DFT results

(010)-oriented BaNbF7 surface [#11], outermost layer F, subsurface F and BaNbF3, from the bulk band edges; HSE06; valence band maximum below the vacuum level 10.68 eV
monoclinic BaBiO3 [C2/m], (20-1) surface, ending in half a plane of Bi over 2 O, from the bulk band edges; r2SCAN; valence band maximum below the vacuum level 3.40 eV
(110)-oriented MgCd2ZnSe4 surface [#82], outermost layer CdZnSe2, subsurface Se, from the bulk band edges; r2SCAN+rVV10; valence band maximum below the vacuum level 6.26 eV
(111)-oriented cubic iron disulfide surface, outermost layer 3 S, subsurface S, from the bulk band edges; HSE06; valence band maximum below the vacuum level 7.43 eV
rutile NiF2 [P42/mnm], (110) surface, ending in F over Ni2F2, from the bulk band edges; r2SCAN+U; valence band maximum below the vacuum level 8.80 eV
lanthanum dicyanamide (LaC6N9) [#63], (021) surface, outermost layer N, subsurface 2 C, 2 N, N and 2 C, from the bulk band edges; HSE06; valence band maximum below the vacuum level 7.96 eV
(0001)-oriented Ba3CaRu2O9 surface [#194], outermost layer a half layer of Ca, subsurface 3 O, from the bulk band edges; HSE06; valence band maximum below the vacuum level 4.02 eV
lead diselenide (PbSe2) [#205], (100) surface, outermost layer Se, subsurface Pb, from the bulk band edges; r2SCAN+rVV10; valence band maximum below the vacuum level 4.17 eV
thallium(III) selenide (Tl2Se3) [#15], (11-1) surface, outermost layer Tl, subsurface Tl and Se, from the bulk band edges; HSE06; valence band maximum below the vacuum level 4.47 eV
(011)-oriented RbTiBr3 surface [#2], outermost layer RbBr, subsurface 2 Br, from the bulk band edges; r2SCAN+U+rVV10; valence band maximum below the vacuum level 4.17 eV
(113)-oriented SbAsSe3 surface [#11], outermost layer Se, subsurface SbAsSe, Se and Se, from the bulk band edges; r2SCAN+rVV10; valence band maximum below the vacuum level 5.21 eV
Pb2Ti3O8 [C2/m], (31-1) surface, ending in O over O and Ti, from the bulk band edges; r2SCAN+rVV10; valence band maximum below the vacuum level 5.73 eV
(001)-oriented Ruddlesden–Popper NaPrTiO4 surface, outermost layer Na, subsurface O, from the bulk band edges; r2SCAN (remark: 4f levels left out); valence band maximum below the vacuum level 5.05 eV
(011)-oriented SrYAgTe3 surface [#63], outermost layer Ag, subsurface Te, from the bulk band edges; HSE06; valence band maximum below the vacuum level 5.45 eV
lithium calcium germanate (Li2CaGeO4) [#121], (101) surface, outermost layer a half layer of Ca, subsurface O, from the bulk band edges; r2SCAN; valence band maximum below the vacuum level 5.18 eV
(110)-oriented MgCdGe2P4 surface [#82], outermost layer P, subsurface MgGe, from the bulk band edges; HSE06; valence band maximum below the vacuum level 5.64 eV
cadmium sulfide (CdS) [#160], (10-14) surface, outermost layer Cd, subsurface Cd and S, from the bulk band edges; r2SCAN+rVV10; valence band maximum below the vacuum level 5.73 eV; vs measured: CdS (P63mc): ionisation energy 7.26 eV (photoemission)
(11-20)-oriented HgGa4As4S surface [#160], outermost layer HgGa4As4S, subsurface HgGa4As4S, from the bulk band edges; r2SCAN; valence band maximum below the vacuum level 5.24 eV
(001)-oriented YBiO3 surface [#62], outermost layer 2 O, subsurface O, from the bulk band edges; HSE06; valence band maximum below the vacuum level 5.25 eV
(11-20)-oriented 6H-zinc selenide surface, outermost layer ZnSe, subsurface ZnSe, from the bulk band edges; r2SCAN; valence band maximum below the vacuum level 5.94 eV; vs measured: ZnSe (F-43m): ionisation energy 6.82 eV (vacuum-cleaved surface)
Rb3W2Cl9 [P63/mmc], (0001) surface, ending in Rb over 3 Cl, from the bulk band edges; r2SCAN+U+rVV10; valence band maximum below the vacuum level 5.85 eV
(11-20)-oriented Ba4PtO6 surface [#167], outermost layer 2 Ba, subsurface 2 O, from the bulk band edges; HSE06; valence band maximum below the vacuum level 3.43 eV
strontium metaniobate (SrNb2O6) [#12], (20-1) surface, outermost layer O, subsurface Nb, from the bulk band edges; HSE06; valence band maximum below the vacuum level 10.43 eV
strontium hafnate (SrHfO3) [#63], (001) surface, outermost layer O, subsurface Hf2O2, from the bulk band edges; HSE06; valence band maximum below the vacuum level 6.55 eV